Simulation summary

compound; space group; case; theory; volume [Å³ per atom]; lab value
LuRu2C2; R-3m; spin polarization neglected; r²SCAN; 13; -
YFeGe2; P2_1/m; -; r²SCAN; 18; -
Hf3NiIr2Al3; P-62m; -; r²SCAN; 16; -
LiMnNi2; Fm-3m; -; r²SCAN; 11; -
SrCaSiO4; Pnma; -; r²SCAN; 14; SrCaSiO4 (Pna21): volume = 13.21 Å³/atom (diffraction)
Cs2CaMgBi2; P-4m2; -; r2SCAN+rVV10; 41; -
TiNbO2; R-3m; -; PBE; 12; -
Fe7Ir8; P-3m1; -; r²SCAN; 13; -
MgTlBi; Cmcm; -; r2SCAN+rVV10; 29; -
SrMn3Cu2Bi4; P-3m1; -; r²SCAN; 24; -
VMnAs; F-43m; -; r²SCAN; 16; VMnAs (P4/nmm): volume = 14.97 Å³/atom (diffraction)
potassium scandium tetrafluoride; Cmcm; -; r²SCAN; 17; KScF4 (C2/m): volume = 16.71 Å³/atom (293 K, diffraction)